First-principles data

We ran MS-PBEl on a (10-10) film of Li3LaAs2 (about 11 Å thick, with Ag for the outermost Li) and found that its valence band maximum below the vacuum level is 4.75 eV.

We ran r2SCAN meta-GGA on the (010) surface of RbNbS3 (Cmc21) (6.1 Å film) and found that its valence band maximum below the vacuum level is 4.85 eV.

We ran HSE06@PBE on a (001)-oriented SnO$_2$ surface (Fd-3m) (8.9 Å film) and found that its valence band maximum below the vacuum level is 7.54 eV. Experiment gives SnO2 (rutile, P42/mnm) an ionisation energy of 8.5 eV.

When a (010)-oriented CuGeSiP$_3$ surface (Cm) (3.7 Å film) is calculated with HSE06 hybrid DFT, the valence band maximum below the vacuum level is 5.66 eV.

When a (100)-oriented Al$_2$SSe$_2$ surface (Imm2) (11.4 Å film) is calculated with HSE06 hybrid DFT, the valence band maximum below the vacuum level is 7.00 eV.

We ran HSE06 hybrid DFT on the (010) surface of Cs2PdSb2 (Cmcm) (22.6 Å film) and found that its valence band maximum below the vacuum level is 2.57 eV.

We ran DFT (PBEsol) on a (010)-oriented Zn$_3$Mg$_3$S$_5$Se surface (Cm) (17.7 Å film) and found that its valence band maximum below the vacuum level is 6.08 eV.

When a (100)-oriented BiScO$_3$ surface (Pnma) (8.8 Å film) is calculated with HSE06 hybrid DFT, the valence band maximum below the vacuum level is 6.08 eV.